Within GGA-PBEsol, BAsS4 (I-4) is found to have a ρ of 2.97 g/cm^3. hexagonal BaPtP (P-6m2, hexagonal) was studied in r²SCAN, where its spectral width of the hyperbolic region equals 0.76 eV, its metric chroma (C*) equals 21, its L* equals 80, its a* (CIE 1976 L*a*b*) equals -7, its CIE 1976 colour parameter b* equals 20 and its lowest principal plasma energy equals 1.11 eV. Within r²SCAN, monoclinic SrMgZn<sub>4</sub>P<sub>4</sub> (P2/m, monoclinic) is found to have a formation energy from the elements of -0.64 eV atom⁻¹. Within G0W0 with spin-orbit coupling, monoclinic Na<sub>2</sub>NbSbO<sub>6</sub> (P2<sub>1</sub>/c, monoclinic) is found to have a computed bandgap energy of 4.82 eV. CaCu5-type lanthanum pentanickel was studied in GGA-PBEsol, where its volume per atom equals 13.7 Å³ per atom. Measurements on it find a volume of 14.42 Å³/atom (diffraction). Within a learned potential, tetragonal Sr<sub>2</sub>RhH<sub>2</sub> (I4/mmm, tetragonal) is found to have an energy difference E(lowest other structure found) − E(crystal) with both relaxed by an ML potential instead of DFT of -48 meV/atom. Within r2SCAN+rVV10, tetragonal dilithium tetrafluoroberyllate (I-42m, tetragonal) is found to have a magnetization M of 0.00 μ_B/atom. ThAs (Fm-3m) was studied in r2SCAN+rVV10, where its volume per atom equals 26.9 Å³ per atom. Experiment gives it a volume of 26.62 Å³/atom (diffraction).